{"compound": "tetragonal Pt5Ni", "space_group": "P4/mmm", "method": "BEEF-vdW", "remark": "doubtful", "V/N [Å^3/atom]": 15.2}
{"compound": "BaO6Br2", "space_group": "C2/c", "expt.": "volume 17.99 Å³/atom (diffraction)", "method": "SevenNet-0 (machine-learned potential)", "remark": "doubtful: it relaxed to a cell whose proportions differ from the given one's by over 8%", "V/N [Å^3/atom]": 19.7}
{"compound": "tetragonal ordered Si0.5Ge0.5S2", "space_group": "I-4", "system": "(100)-plane biaxial strain: -3%", "method": "LDA", "m_e* [m₀]": 0.92}
{"compound": "tetragonal In7AsSb6", "space_group": "I-4m2", "method": "PBEsol", "calculated E_gap [eV]": 0.00}